{"formula": "orthorhombic germanium monoselenide", "xc": "rev-vdW-DF2", "lattice constant a [Å]": 10.953, "lattice constant b [Å]": 3.883, "lattice constant c [Å]": 4.396, "experimental value": "a = 10.833, b = 3.836, c = 4.395 Å (orthorhombic alpha-GeSe, single crystal, 250.7 K, Pnma setting, single-crystal XRD, on the paper's own axes)"}
{"formula": "Tl3CuNb2Se12", "sg": "P21/c", "xc": "revPBE", "remark": "it relaxed far from the starting structure", "lattice constant a [Å]": 10.716, "lattice constant b [Å]": 17.346, "lattice constant c [Å]": 18.836, "cell angle β [degrees]": 123.15}
{"formula": "cubic diamond (carbon)", "xc": "revPBE", "lattice constant a [Å]": 3.584, "experimental value": "a = 3.567 Å (diamond, natural diamond)"}
{"formula": "triclinic K₂Au₂SnS₄", "sg": "P1̄", "xc": "r2SCAN+rVV10", "lattice constant a [Å]": 7.241, "lattice constant b [Å]": 8.152, "lattice constant c [Å]": 9.040, "cell angle α [degrees]": 72.48, "cell angle β [degrees]": 82.68, "cell angle γ [degrees]": 69.03}
{"formula": "B2 YMg", "xc": "r²SCAN", "lattice constant a [Å]": 3.815, "experimental value": "a = 3.789 Å (diffraction)"}
{"formula": "orthorhombic Sr₄V₂O₄(Se₂O₅)(SeO₃)₄", "sg": "Fdd2", "xc": "revTPSS", "lattice constant a [Å]": 12.158, "lattice constant b [Å]": 25.678, "lattice constant c [Å]": 13.043, "experimental value": "a = 12.158, b = 25.161, c = 12.859 Å (296 K, diffraction, on the paper's own axes)"}
{"formula": "Re2Al", "sg": "I4/mmm", "xc": "GGA-PBE", "lattice constant a [Å]": 2.998, "lattice constant c [Å]": 9.654, "experimental value": "a = 2.98, c = 9.58 Å (powder)"}
{"formula": "ZrMo₂ Laves phase", "xc": "rVV10", "lattice constant a [Å]": 7.663, "experimental value": "a = 7.596 Å (C15)"}